{"compound": "ThSbTe", "space_group": "P4/nmm", "system": "-1% biaxial strain in the (100) plane", "method": "DFT-PBEsol", "energy relative to the unstrained cell [meV/atom]": 1.493, "mean in-plane stress, positive in tension [GPa]": -0.907}
{"compound": "Cu2 In1 O4 Sc1", "space_group": "C2/m, No. 12", "system": "(100)-plane biaxial strain: +1.2%", "method": "PBE+U", "energy relative to the unstrained cell [meV/atom]": 2.279, "mean in-plane stress, positive in tension [GPa]": 2.161}
{"compound": "NaPb", "space_group": "P4/mmm", "expt.": "NaPb (I41/acd): volume = 31.04 Å³/atom (diffraction)", "method": "revPBE", "volume [Å³/atom]": 30.8}
{"compound": "Al1 B4 P5", "space_group": "Fmm2, No. 42", "method": "PBE+D3(BJ)", "remark": "doubtful: the gap is so narrow that the bands may be inverted", "hole mass (harmonic mean over directions) [m_e]": 0.577}
{"compound": "Ge1 O2 Sn1", "system": "two-dimensional (2D) nanosheet", "method": "HSEsol", "calculated smallest direct gap [eV]": 3.099}
{"compound": "O6 Si2 Sn1", "space_group": "C2, No. 5", "system": "+3% [100] uniaxial strain", "method": "rigid-ion Morse (force field)", "remark": "without LO-TO splitting", "top optical phonon [cm-1]": 1005}
{"compound": "Al3N2P", "space_group": "P3m1", "method": "DFT (LDA)", "energy of formation [eV/atom]": -1.16}
{"compound": "t-hafnium oxide", "expt.": "HfO2 (phase not stated): static permittivity = 21 (approximate value)", "method": "DFT-PBE", "static permittivity": 136.8}
{"compound": "N1 Nb4", "space_group": "Pm3̄m, No. 221", "method": "BLYP", "volume [Å³/atom]": 16.7}
{"compound": "4H-silver", "method": "SCC-DFTB (tight binding)", "lowest optical phonon at the zone centre (negative if imaginary) [cm⁻¹]": 32.49}
{"compound": "TiMoS3Se", "space_group": "P3m1", "method": "r2SCAN+rVV10", "remark": "doubtful", "density of states within about 0.2 eV of the Fermi level [states/eV per atom]": 0.112}
{"compound": "O5 Si1 W1", "space_group": "I4mm, No. 107", "method": "r2SCAN+D3(BJ)", "remark": "doubtful", "hole mass (harmonic mean over directions) [m_e]": 1.343}